Formula & Symmetry & System & Theory & Result & experimental value \\
\hline
AcIrI & P4/nmm, no. 129 & - & rev-vdW-DF2 & total magnetic moment per atom 0.00 Bohr magnetons per atom & - \\
SrTiO3 (strontium titanate) & Amm2, no. 38 & wavelength: 589 & HSE06 with independent particles & linear absorption coefficient at a wavelength of 589 nm from HSE06 hybrid-functional bands 0 per μm; ε∞ (HSE06-IPA) 4.59; constringence from HSE06 hybrid-functional bands 21.6 & SrTiO3 (cubic perovskite, Pm-3m): electronic permittivity = 5.1 (single crystal, ellipsometry) \\